DFT results

RbKZnO2 (rubidium potassium zinc oxide) in I4mm by DSH+SOC → calculated band gap 5.40 eV
CsYTe2 in R3m, on the lattice of CsBiTe2 by vdW-DF3-opt1 → calculated band gap 1.38 eV
Li2Ba2ZrSeS4 in C2/m by hybrid DFT (HSE06) → calculated band gap 1.45 eV
HfS2 (hafnium sulfide) in R-3m, -1% uniaxial strain parallel to [0001] by revTPSS → calculated band gap 1.08 eV [experiment: unstrained HfS2 (hexagonal): band gap 2.0 eV (indirect)]
BaSi2 in P4332, -2.4% biaxial strain in the (001) plane by r2SCAN+D4 (remark: doubtful: the gap is so narrow that the bands may be crossed or inverted) → calculated band gap 0.06 eV [experiment: unstrained BaSi2 (Pnma): band gap 1.24 eV (diffuse reflectance)]
CsCuCdS2 (cesium copper cadmium sulfide) in Cmme by hybrid DFT (HSE06) → calculated band gap 3.17 eV
intermetallic TiNb3Ru in R3m by hybrid DFT (HSE06) → calculated band gap 0.00 eV
TiNbGaC in P63mc by hybrid DFT (HSE06) → calculated band gap 0.00 eV
KBiW2O8 (potassium bismuth tungsten oxide) in I-4, cell parameters taken from AgBiW2O8 by DFT (r2SCAN) → calculated band gap 3.42 eV
LaCoH6 (lanthanum cobalt hydride) in R-3m, (0001)-plane biaxial strain: -1.5%, cell clamped out of plane by PBE0 → calculated band gap 3.81 eV
Br1 H2 Lu1 in R-3m by DD-r2SCANH → calculated band gap 3.01 eV
NaLiO (sodium lithium oxide) in Cmmm by PBEsol+D3(BJ) → calculated band gap 1.49 eV
ordered Ba0.5Sr0.5O2 in Cmmm by r2SCAN+D3(BJ) → calculated band gap 3.07 eV
ordered AlP0.6As0.4 in I-4m2 by PBE0 → calculated band gap 2.79 eV
WRu3Si4 (tungsten ruthenium silicide) in R3, applied [11-20]–[1-100] shear of +1.5% by GAM → calculated band gap 0.00 eV
NaSe3 (sodium selenide) in Imm2 by revTPSS → calculated band gap 0.00 eV
K2PtSe2 (potassium platinum selenide) in Immm, applied [100]–[010] shear of +2.25% by DD-PBE0 → calculated band gap 2.20 eV
intermetallic AgYAl in P6_3/mmc, cell parameters taken from MgYAl by LAK → calculated band gap 0.00 eV
Br2 I1 La1 in Cmc2_1 by HSE06+D3(BJ) → calculated band gap 3.42 eV
F1 H6 N1 Si1 in R3m by DD-PBE0 → calculated band gap 9.10 eV
Cd3GeN in Pm-3m by WC → calculated band gap 0.00 eV
B3 In1 N4 in P-43m by M06-SX → calculated band gap 5.02 eV
YLaSi2 (yttrium lanthanum silicide) in Amm2, cell parameters taken from CaLaSi2 by HSE12 → calculated band gap 0.00 eV
Si1 Te2 in I-42d by B3LYP → calculated band gap 2.15 eV
Ge1 N2 Zn1 in R3m by PBEsol0 → calculated band gap 1.19 eV [experiment: Ge1 N2 Zn1 (Pna21): band gap 3.4 eV (direct)]
Ga3 Hf2 Ir3 Mg3 Ti1 in Imm2 by hybrid DFT (HSE06) → calculated band gap 1.53 eV
HfZrMo2 in P4/mmm by hybrid DFT (HSE06) → calculated band gap 0.00 eV
In2GaP3 (indium gallium phosphide) in P3m1, -1.5% (0001) biaxial strain by GW (G0W0@PBE) → calculated band gap 1.20 eV
SnGe4Se2Te3 in Cm by hybrid DFT (HSE06) (remark: doubtful) → calculated band gap 0.27 eV
Pb2SnS3 (lead tin sulfide) in P2_1/m by HISS → calculated band gap 0.39 eV
As2 Br1 Ca4 I1 in R-3m, applied [11-20]–[1-100] shear of +1.5% by HLE17 → calculated band gap 2.04 eV
Ba2Au2Sn in Immm, -3% biaxial strain in the (100) plane by hybrid DFT (HSE06) → calculated band gap 0.00 eV